[PET-OMAD-S (machine-learned potential)] Mg5Ge3H (I4/mcm, tetragonal) (remark: without LO-TO splitting): highest phonon wavenumber at q = 0 (without LO–TO splitting) = 855 cm^-1
[DFT-PBE] zinc oxide, ε_[11-20] = -1%, uniaxial (remark: without LO-TO splitting): highest phonon wavenumber at q = 0 (without LO–TO splitting) = 513 cm^-1 [lab value: ZnO (P63mc): highest zone-centre phonon = 552 cm⁻¹ (the silent B1 mode, at 10 K, by inelastic neutron scattering, on a single crystal)]
[rVV10] SnGeS2 (Pmn2_1, orthorhombic), at 4 GPa (remark: without LO-TO splitting): highest phonon wavenumber at q = 0 (without LO–TO splitting) = 298 cm^-1
[MACE-MPA-0 (machine-learned potential)] Al4Te2SeS (Pm, monoclinic) (remark: without LO-TO splitting): highest phonon wavenumber at q = 0 (without LO–TO splitting) = 379 cm^-1
[PET-MAD-S 1.6 (machine-learned potential)] ZrSnS4, atomically thin sheet, uniaxially strained in-plane by +1.6%, normal to a shortest lattice vector (remark: without LO-TO splitting): highest phonon wavenumber at q = 0 (without LO–TO splitting) = 347 cm^-1
[PET-OMAD-S (machine-learned potential)] HfSi3CGe3 (Pmm2, orthorhombic) (remark: without LO-TO splitting): highest phonon wavenumber at q = 0 (without LO–TO splitting) = 680 cm^-1
[DFT-PBE] lonsdaleite germanium, shear strain of +4.5% between the [1-100] and [0001] directions (remark: without LO-TO splitting): highest phonon wavenumber at q = 0 (without LO–TO splitting) = 282 cm^-1 [lab value: unstrained Ge (4-layer polytype, P63/mmc): highest zone-centre phonon = 299 cm⁻¹ (powder, Raman)]
[MACE-MPA-0 (machine-learned potential)] Zr2SnGeO8 (Cmm2, orthorhombic) (remark: without LO-TO splitting): highest phonon wavenumber at q = 0 (without LO–TO splitting) = 736 cm^-1